Calculated properties

Ag3In3Sb2 (Pmm2) / MACE-MPA-0 (machine-learned potential) / mean atomic volume: 27 A^3/atom
trigonal InGaSb2 (P3m1) / PET-OMAD-S+D3(BJ) (machine-learned potential) / G_VRH: 21.60 GPa / Young's modulus E in the Hill approximation: 56.44 GPa / single-crystal elastic constant C11: 77.27 GPa / single-crystal elastic constant C12: 36.04 GPa / single-crystal elastic constant C13: 29.03 GPa / single-crystal elastic constant C33: 95.85 GPa
rhombohedral LiAgTa2O6 (R3) / r2SCAN0 / calculated minimum direct energy gap: 4.657 eV
BaCaTi2O6 (Fm-3m), on the lattice of BaSrTi2O6 / BLYP / directional harmonic mean hole mass ⟨1/m_h*⟩⁻¹: 1.167 m_0
cubic Fe3RhN (Pm-3m), +0.8% equibiaxial strain in (111) / MACE-MPA-0 (machine-learned potential) / strain energy E_s: 1.277 meV/atom / mean biaxial stress (tension positive): 2.225 GPa
zinc-blende GaN / DFT-r2SCAN / mean high-frequency relative permittivity: 5.504 / orientationally averaged refractive index in the long-wavelength limit: 2.346 / extraordinary minus ordinary refractive index: 0.000; vs experiment: electronic permittivity 5.35 (zinc blende, single crystal, 300 K), refractive index 2.3 (zincblende, at 1550 nm)
B2 PtTi (Pm-3m) / DFT-r2SCAN / mean atomic volume: 16 A^3/atom; vs experiment: volume 16.26 Å³/atom (diffraction)
rhombohedral Cs4HfZrI12 (R-3m) / DFT-PBEsol (remark: doubtful) / directional harmonic mean hole mass ⟨1/m_h*⟩⁻¹: 0.794 m_0
cubic Li2AuTl (F-43m) / PW91 / density of states within about 0.2 eV of the Fermi energy: 0.318 states/eV per atom / average v_F: 9.883 10⁵ m/s
epsilon-Cu3Sn (Pmmn), -0.75% biaxial strain in the (001) plane / DFT (LDA) / longest Cu bond length in the first coordination shell: 2.979 Å / (001) out-of-plane strain: 1.108 %
hexagonal GeO2 (P6422) / rev-vdW-DF2 / mean atomic volume: 17 A^3/atom; vs experiment: GeO2 (P42/mnm): volume 9.22 Å³/atom (diffraction)
Mo2ZrN3 (P-3m1) / DFT-PBE / mean atomic volume: 11 A^3/atom
tetragonal DyFe4B4 (P42/n) / DFT-PBE / mean atomic volume: 10 A^3/atom
orthorhombic MgCd3S4 (Amm2) / HSEsol / calculated bandgap: 2.4 eV
NiAs-type MoN (P63/mmc) / DFT (LDA) / mean atomic volume: 10 A^3/atom; vs experiment: MoN (P63mc): volume 10.01 Å³/atom (diffraction)
hexagonal WMo2N3 (P-6m2) / SCAN / calculated bandgap: 0.0 eV